Computed values

Q: What does r2SCAN+D3(BJ) give for neutral H(i) in SrAg2Zn in R3m (32 atoms per supercell, pure elements as reference)?
A: The formation energy is -0.34 eV.

As measured, Li4Ti5O12 (alloy, Fd-3m) has a band gap of 3.14 eV (film, 295 K, spectroscopic ellipsometry).
Task: estimate the vdW-DF2 result for Nb(Ti) (site 1 of 3) in Li4Ti5O12 in C2/c (substitution level 1/10).
Answer: calculated widest gap near the Fermi level 2.635 eV and calculated gap between filled and empty levels 0.000 eV

Task: estimate the vdW-DF result for the Au3InSb2(110) surface in I4/mmm (11.2 Å thick film).
Answer: work function 4.63 eV

Q: What does DFT (r2SCAN) give for La(Ba) in BaEu2NiO5 in Immm (substitution level 1/4)?
A: The density of states within about 0.4 eV of the Fermi level is 0.471 states/eV per atom, the spin polarisation near the Fermi level is 99.47 % and the largest spin moment on one atom is 6.094 μB.